Compound	Symmetry	Case	measured	Functional	Remark	Result
NaTl-type LiCd	-	-	-	PBEsol	-	formation energy -0.27 eV/atom
L10 NiFe	-	-	-	PBEsol	without LO-TO splitting	highest zone-center phonon frequency 299 cm-1
rhombohedral FeCSe3	R-3c	-	-	HSE06	-	largest spin moment on one atom 2.193 μB
orthorhombic Cu2NiSn	Amm2	+2% biaxial strain in the (001) plane, other dimensions held	-	PBE	-	density of states within about 0.2 eV of the Fermi level 0.448 states/eV per atom
tetragonal Hf3SnS8	P-4m2	-	-	PBE	-	volume 21.1 Å³/atom
trigonal K3NaTe2O6	P-3	-2.4% biaxial strain in the (0001) plane	-	PBE+D3(BJ)	-	hole mass (harmonic mean over directions) 2.011 m_e
α-Sn	Fd-3m	-	C11 = 69 GPa (semiconducting form), C12 = 33 GPa (inelastic neutron scattering data), C44 = 36.2 GPa (inelastic neutron scattering); Sn (I41/amd): Young's modulus = 44.3 GPa (298 K); Sn (tetragonal, I41/amd): Poisson's ratio = 0.33 (298 K); Sn (β, I41/amd): shear modulus = 18 GPa	PBEsol	-	shear modulus (Hill average) 22.38 GPa; Young's modulus (Hill average) 57.13 GPa; elastic constant C11 63.49 GPa; elastic constant C12 32.09 GPa; elastic constant C44 28.38 GPa; Poisson's ratio (Hill average) 0.276
tetragonal RbN3	P4/mmm	-	RbN3 (I4/mcm): bulk modulus = 24 GPa	PET-OMAD-S (machine-learned potential)	-	bulk modulus 20 GPa
trigonal Ge5Si3	P3m1	at 0.5 GPa	-	PBE	-	change in volume -0.689 %
rhombohedral Al7P3As2Sb2	R3m	-3% biaxial strain in the (0001) plane	-	B3LYP	-	calculated band gap 1.13 eV
bixbyite In2O3	Ia-3	-	formation enthalpy = -222.47 kcal/mol (298 K)	PBEsol	-	formation energy -1.65 eV/atom
beta-Si3N4	P63/m	+1.5% uniaxial strain along [0001]	unstrained Si3N4 (P63/m): volume = 10.40 Å³/atom (295 K, diffraction)	PET-OMAD-S+D3(BJ) (machine-learned potential)	-	volume 10.4 Å³/atom
cubic Sn3As4	P-43m	-	-	revTPSS	-	mean electron effective mass 0.19 m_e
orthorhombic ScNiB4	Pbam	-	a = 5.785, b = 11.208, c = 3.274 Å (diffraction, on the paper's own axes)	PBE	-	lattice constant a 5.782 Å; lattice constant b 11.22 Å; lattice constant c 3.251 Å
tetragonal RbCuAlN2	P-4m2	-	-	PBE	-	volume 17.2 Å³/atom
InPO3	R3m	+0.75% uniaxial strain along [11-20]	-	rev-vdW-DF2	-	volume 12.0 Å³/atom
trigonal CaCd2Sb2	P-3m1	-	a = 4.649, c = 7.597 Å (diffraction)	PBE	-	density 5.709 g/cm³; mean distance to the nearest neighbour 2.985 Å; lattice constant a 4.727 Å; lattice constant c 7.640 Å; mean distance from the Cd site to its 7 nearest neighbours 3.130 Å
Cr4PtNi3Zn4	Amm2	-	-	PBE	-	volume 13.9 Å³/atom
tetragonal PdHgPb4	I422	-2% uniaxial strain along [001]	-	optB88-vdW	-	density of states within about 0.2 eV of the Fermi level 0.408 states/eV per atom; energy relative to the unstrained cell 1.628 meV/atom; uniaxial stress, positive in tension -1.047 GPa
trigonal Hg4SSe2Te	P3m1	-	-	PBEsol	doubtful	elastic constant C44 11.27 GPa; Poisson's ratio (Hill average) 0.403; longitudinal speed of sound in a polycrystal 2.814 km/s; transverse speed of sound in a polycrystal 1.136 km/s; elastic Debye temperature 124.2 K
tetragonal LiLaIn6	P4/mmm	+3% uniaxial strain along [110]	-	PBEsol	doubtful: the k-mesh, or the interpolation on it, may be too coarse; without LO-TO splitting	highest zone-center phonon frequency 226 cm-1
33R-SiC	-	+3% uniaxial strain along [11-20]	unstrained SiC (phase not stated): hole mass = 1 m_e	GFN1-xTB (tight binding)	-	hole mass (harmonic mean over directions) 0.870 m_e
cubic GaN	-	-	C11 = 285 GPa (4.7 K, picosecond acoustics); GaN (F-43m): Young's modulus = 293 GPa (film, Berkovich nanoindentation), C12 = 149 GPa (film, 515 nm, 295 K, surface Brillouin scattering), C44 = 157.7 GPa (film, 515 nm, 295 K, surface Brillouin scattering); GaN (P63mc): shear modulus = 118 GPa	LDA	-	shear modulus (Hill average) 111.0 GPa; Young's modulus (Hill average) 281.6 GPa; elastic constant C11 287.8 GPa; elastic constant C12 159.2 GPa; elastic constant C44 160.1 GPa
orthorhombic Nb3Al5	Pmmm	-0.75% biaxial strain in the (001) plane	-	PET-OMat-S (machine-learned potential)	-	volume 16.4 Å³/atom
monoclinic NaCrS2	C2/m	-	-	r2SCAN	-	net magnetic moment 0.00 μB/atom
monoclinic LaAlNb2O8	Cm	-	-	r2SCAN	-	volume 14.5 Å³/atom
Ga2SeS	P-6m2	-1.5% biaxial strain in the (0001) plane, other dimensions held	-	HSE06@PBE	-	calculated band gap 1.98 eV
polar orthorhombic ZrO2	-	-	ZrO2 (P21/c): bulk modulus = 159 GPa (powder, 298 K, synchrotron X-ray diffraction under hydrostatic pressure)	PBEsol	-	bulk modulus 208 GPa
hexagonal ScTaN2	P63/mmc	-	-	PBEsol	-	formation energy -1.87 eV/atom
trigonal TiTaNbC3	P-3m1	P-3m1 order with 0% unlike pairs	-	optB88-vdW	-	density of states within about 0.4 eV of the Fermi level 0.316 states/eV per atom; energy relative to the P-3m1 order with 33% unlike pairs 10.10 meV/atom
rhombohedral Bi2Te2S	R-3m	-	band gap = 0.22 eV (polycrystal, from the Seebeck coefficient against temperature)	PBE+D3(BJ)	doubtful: the gap is so narrow that the bands may be crossed or inverted	calculated smallest direct gap 0.070 eV
tetragonal Sr2RuSnO6	I4/m	+1.5% uniaxial strain along [110]	-	MACE-MPA-0 (machine-learned potential)	not the ground state	energy relative to the unstrained cell 1.513 meV/atom; uniaxial stress, positive in tension 2.407 GPa